DFT results

When ScFe5Ga7 (space group Imm2) is calculated with DFT-r2SCAN, the net magnetic moment μ is 0.9 μ_B/atom.
We ran DFT-r2SCAN on Ce3Cd2As6 (space group P-1) and found that its net magnetic moment μ is 0.3 μ_B/atom.
When Mn3RuRh12 (space group P4/mmm) is calculated with DFT-r2SCAN, the net magnetic moment μ is 0.0 μ_B/atom.
We ran DFT-r2SCAN on Sr4AgZn2 (space group I4/mmm) and found that its net magnetic moment μ is 0.0 μ_B/atom.
When TlRhVCl6 (space group P312) is calculated with r²SCAN+U+rVV10, the net magnetic moment μ is 0.3 μ_B/atom.
We ran DFT-r2SCAN on NbCoPd (space group Cmcm) and found that its net magnetic moment μ is 0.0 μ_B/atom.
We ran r²SCAN+rVV10 on FrLuCuS3 (space group Cmcm) and found that its net magnetic moment μ is 0.0 μ_B/atom.
We ran r²SCAN+U on Ba2La2CoW2O12 (space group R-3m) and found that its net magnetic moment μ is 0.2 μ_B/atom. In experiments on Ba2La2CoW2O12 (R-3), the saturation moment per atom is 0.1105 μB (powder, 1.8 K, DC magnetisation).
We ran DFT-r2SCAN on CrMnAs2 (space group Pnnm) and found that its net magnetic moment μ is 1.7 μ_B/atom.
When Nb4V2C3S3 (space group C2/c) is calculated with DFT-r2SCAN, the net magnetic moment μ is 0.0 μ_B/atom.
We ran r²SCAN+U on Ce3Th3O11 (space group Pm) and found that its net magnetic moment μ is 0.1 μ_B/atom.
When NbV6Mo2 (space group C2/m) is calculated with DFT-r2SCAN, the net magnetic moment μ is 0.2 μ_B/atom.
When LiBaNpTe3 (space group Cmcm) is calculated with r²SCAN+rVV10, the net magnetic moment μ is 0.0 μ_B/atom.
When Fe2Co2Ni5 (space group C2/m) is calculated with DFT-r2SCAN, the net magnetic moment μ is 1.5 μ_B/atom.
When SrV3O9 (space group C222_1) is calculated with DFT-r2SCAN, the net magnetic moment μ is 0.1 μ_B/atom.
When Ra2Cu2PuSe5 (space group C2/m) is calculated with r²SCAN+rVV10, the net magnetic moment μ is 0.0 μ_B/atom.
When BaAgCuBr5 (space group C2/c) is calculated with r²SCAN+U+rVV10, the net magnetic moment μ is 0.0 μ_B/atom.
We ran DFT-r2SCAN on Hf2Co2Ni5 (space group C2/m) and found that its net magnetic moment μ is 0.0 μ_B/atom.
We ran DFT-r2SCAN on La5ScMg6 (space group Cmmm) and found that its net magnetic moment μ is 0.0 μ_B/atom.
When Tl2CuI2Cl2 (space group I4/mmm) is calculated with r²SCAN+rVV10, the net magnetic moment μ is 0.1 μ_B/atom.
When VCl2F2 (space group P2/c) is calculated with r²SCAN+U+rVV10, the net magnetic moment μ is 0.2 μ_B/atom.
We ran DFT-r2SCAN on VIr2Pt (space group P4/mmm) and found that its net magnetic moment μ is 0.2 μ_B/atom.
We ran DFT-r2SCAN on Sc3MgO (space group Cm) and found that its net magnetic moment μ is 0.1 μ_B/atom.
When RhPd2 (space group I4/mmm) is calculated with DFT-r2SCAN, the net magnetic moment μ is 0.7 μ_B/atom.